Simulation summary

[WC] Na in #229, at 4 GPa: density of electronic states g(E) within roughly 0.2 eV on either side of the Fermi level = 0.395 states/eV per atom, mean Fermi speed = 11.35 10⁵ m/s, direction-averaged Drude plasma frequency = 6.803 eV, ⟨ρλ⟩ (orientational average) = 11.67 10⁻¹⁶ Ω m²; vs experimental value: Na (Im-3m) at ambient pressure: plasma energy 5.7 eV (by fitting optical data)
[PBE] ScInN2 in R-3m, +2% biaxial strain in the (10-10) plane: lowest zone-centre optic mode frequency (negative when imaginary) = 101.9 1/cm
[r2SCAN] PtNiGeSi in Pmn21: density of electronic states g(E) within roughly 0.2 eV on either side of the Fermi level = 0.264 states/eV per atom
[r2SCAN] NiInSn₂ in #187: E_f = -0.03 eV/atom
[PBEsol] KCuTiN₂ in #115: unit-cell parameter a = 3.559 Å, unit-cell edge length c = 6.141 Å, density ρ = 3.810 g/cm3, nearest-neighbor distance averaged over all atoms = 2.166 Å, smallest first-neighbour distance of copper = 2.014 Å, distance from Cu to its farthest first-shell neighbor = 2.014 Å
[SevenNet-0 (machine-learned potential)] SiO2 in P6222: ΔE relative to P41212 = 10.90 meV atom⁻¹
[PBE] LaLuO3 in P3m1: electron effective mass = 2.04 m_0
[MACE-MPA-0 (machine-learned potential)] NbWSe₄, atomically thin sheet: E_f = -0.73 eV/atom
[PBEsol] rock salt AlN, -1% uniaxial strain along [111]: computed band gap = 4.41 eV; vs experimental value: unstrained AlN (adamantine, P63mc): band gap 6.2 eV (300 K)
[WC] rutile-type CoF₂: computed smallest valence-to-conduction band gap at the same k-point = 0.508 eV
[HSE06] ordered W₀.₅Mo₀.₅S₂, atomically thin sheet: ionisation energy = 6.21 eV
[SevenNet-0 (machine-learned potential)] ThRu₂Ge₂ in #139: elastic stiffness coefficient c44 = 17.08 GPa, isotropic Poisson ratio (VRH) = 0.398, isotropic aggregate VP = 4.228 km s⁻¹, polycrystalline transverse sound velocity = 1.738 km s⁻¹, elastic-constant Debye temperature TD = 221.2 K
[PBEsol] Sn7Si5 in P3m1, +2.4% uniaxial strain along [11-20], other dimensions held: nearest-neighbor distance averaged over all atoms = 2.603 Å, smallest first-neighbour distance of tin = 2.612 Å, distance from Sn to its farthest first-shell neighbor = 2.803 Å
[PBE] ordered ScGa₀.₅Al₀.₅ in #65, +2.4% biaxial strain in the (100) plane: atomic volume = 19.7 Å^3/atom
[PBE+U] Eu₂Fe₄P₃As in #38: net magnetic moment μ = 1.39 μ_B/atom
[CHGNet 0.3.0 (machine-learned potential)] SbIn2Bi3 in P-6m2, -1.5% biaxial strain in the (10-10) plane: E_strained − E_unstrained = -2.122 meV atom⁻¹, direction-averaged in-plane stress σip (positive for tension) = 0.202 GPa